rev-vdW-DF2 gives tetragonal ordered CdS₀.₂₅Se₀.₅Te₀.₂₅ [P4mm] a calculated band-gap energy of 0.00 eV. GW (G₀W₀@PBE) gives rutile TiO2 [P42/mnm] (at 3 GPa) a calculated band-gap energy of 3.11 eV. Measurements on TiO2 (rutile, P42/mnm) at ambient pressure find a band gap of 3.05 eV. PBE predicts that tetragonal ZrVSe₄ [P4/mmm] has a calculated band-gap energy of 0.00 eV. GW (G₀W₀@PBEsol) predicts that wurtzite MgTe (+3% biaxial strain in the (10-10) plane) has a calculated band-gap energy of 3.16 eV. In experiments on unstrained MgTe (β, wurtzite, P63mc), the band gap is 3.49 eV (direct). HSE03 predicts that MoO2 [Pnnm] (on the lattice of MnO2) has a calculated band-gap energy of 0.00 eV. revPBE gives GeSi3 [Imm2] a calculated band-gap energy of 0.43 eV. HSE06@PBE gives α-WO₃ [P4/ncc] (at 4 GPa) a calculated band-gap energy of 2.84 eV. In experiments on WO3 (monoclinic, P21/c) at ambient pressure, the band gap is 2.79 eV (powder, sheet-like crystals with predominant {002} facets). PBEsol gives cubic perovskite SrTiO₃ (at 10 GPa) a calculated band-gap energy of 1.89 eV. Measurements on SrTiO3 (Pm-3m) at ambient pressure find a band gap of 3.2 eV (powder, photoelectrochemical photocurrent spectrum). TASK gives tetragonal LuBi₂O₄Cl [P4/mmm] (-1.5% biaxial strain in the (001) plane) a calculated band-gap energy of 2.66 eV. PBEsol gives monoclinic ordered Ga₀.₇₅Al₀.₂₅As₀.₇₅Sb₀.₂₅ [Cm] (+0.8% uniaxial strain along [001]) a calculated band-gap energy of 0.29 eV. PBE+D3 predicts that Cs2BiSbO4 [P1] has a calculated band-gap energy of 2.18 eV. PBE predicts that monoclinic InGa₂Al₃N₆ [Cm] has a calculated band-gap energy of 1.93 eV. LDA predicts that GaSe [P-6m2] has a calculated band-gap energy of 0.53 eV. When GaSe (P-6m2) is measured, the band gap is 1.91 eV (spectroscopic ellipsometry). GW (G₀W₀@PBE) predicts that GeSiO4 [Cmmm] (+1% biaxial strain in the (001) plane) has a calculated band-gap energy of 5.38 eV. PBEsol predicts that tetragonal KCu₄S₃ [P4/mmm] has a calculated band-gap energy of 0.00 eV. Experimentally, it has a band gap of 0 eV (metallic, no gap). RPBE gives trigonal ordered In₀.₂₅Ga₀.₆₂₅Al₀.₁₂₅N [P3m1] (+1.6% biaxial strain in the (0001) plane) a calculated band-gap energy of 0.73 eV.